## Sc4AgAl3 (Pmmm), neutral Ag antisite on the Al site (Ag(Al)) (site 1 of 2), 32-site supercell, all Δμ = 0 relative to the elemental phases
HSE06 results
remark: doubtful: it includes the strain energy of another functional's geometry
formation enthalpy: 0.4 eV

## In2Si2P3Br3, Cd substituting for In in a sheet, 25% Cd
HSE06 results
remark: doubtful: the k-mesh, or the interpolation on it, may be too coarse
E_vac − E_F: 6.0 eV

## Pt5NiGeSi2 (C2), neutral Si antisite on the Ge site (Si(Ge)), 36-site supercell, all Δμ = 0 relative to the elemental phases
LDA results
remark: doubtful: it includes the strain energy of another functional's geometry
formation enthalpy: -0.8 eV

## Mn2CoAl (F-43m), As dopant on a Co site (As(Co)), 1 of 8 replaced
r²SCAN results
remark: doubtful: the run may have ended in a false, metastable or unconverged electronic or spin state
ΔE_sub: 1.2 eV

## ScZr2In3 (Cmmm), (100) surface, 13.2 Å film
optB88-vdW results
E_vac − E_F: 4.0 eV

## CaF2 (Fm-3m), Mg dopant on a Ca site (Mg(Ca)), 1 of 16 replaced
r²SCAN+D4 results
computed largest spacing between adjacent energy levels near the Fermi level: 7.908 eV
computed electronic gap between occupied and empty levels: 7.908 eV
observed: undoped CaF2 (Fm-3m): optical gap 11.11 eV (single crystal, synchrotron normal-incidence reflectance)

## In4GaAsSb4 (Imm2), (010) surface, 9.0 Å film
HSE06 results
computed electronic band gap: 1.1 eV

## RaMn2Bi2 (I4/mmm), neutral Ra monovacancy (V(Ra)), 25-site supercell
LDA results
D(E) averaged from about 0.4 eV below to about 0.4 eV above E_F: 0.543 states/eV per atom
M_tot per cell: 0.000 μ_B
largest local spin magnetic moment μ_spin: 3.490 μ_B

## Hg6ZnCd5Se4Te8 (Fmm2)
HSE06 results
remark: doubtful: it includes the strain energy of another functional's geometry
formation energy referenced to the Pmm2 phases of Hg3Zn3Se2Te4 and Hg3Cd3Se2Te4: 0.605 meV/atom

## IrGaGe2 (Cmcm)
WC results
D(E) averaged from about 0.2 eV below to about 0.2 eV above E_F: 0.211 states/eV per atom

## V3Ni4Si4 (Immm)
r²SCAN results
remark: doubtful: a missing or small moment may come from starting with too little spin, or none
D(E) averaged from about 0.4 eV below to about 0.4 eV above E_F: 0.776 states/eV per atom

## MgSn2O3 (Pmm2)
rVV10 results
volume: 18 Å^3/atom